{"formula": "triclinic C₄H₁₀O", "sg": "P1", "xc": "r2SCAN+D3(BJ)", "volume [Å³ per atom]": 7.4, "experiment": "volume = 7.99 Å³/atom (110 K, diffraction)"}
{"formula": "orthorhombic MgGa₂O₄ (magnesium gallate)", "sg": "Cmce", "xc": "GGA-PBEsol", "volume [Å³ per atom]": 10.9}
{"formula": "cubic Ba₂IrN₆", "sg": "Fm3̄m", "xc": "MS-PBEl", "volume [Å³ per atom]": 15.4}
{"formula": "monoclinic Ti₄SnS₁₀", "sg": "C2/m", "case": "+1.2% (001) biaxial strain", "xc": "r2SCAN+D3(BJ)", "volume [Å³ per atom]": 20.4}
{"formula": "rhombohedral Lu₆WO₁₂", "sg": "R3̄", "xc": "GGA-PBEsol", "volume [Å³ per atom]": 12.7}
{"formula": "tetragonal Mn₃FePd₂", "sg": "P4/mmm", "xc": "PET-OMat-S (machine-learned potential)", "remark": "doubtful: it relaxed to a cell whose proportions differ from the given one's by over 8%", "volume [Å³ per atom]": 14.0}
{"formula": "monoclinic C₁₈H₁₂N₂O₂", "sg": "C2", "xc": "r2SCAN+D3(BJ)", "volume [Å³ per atom]": 9.9}
{"formula": "tetragonal Mn₂CoPdNi₂", "sg": "P4/mmm", "case": "at p = 4 GPa", "xc": "GGA-PBEsol", "volume [Å³ per atom]": 11.9}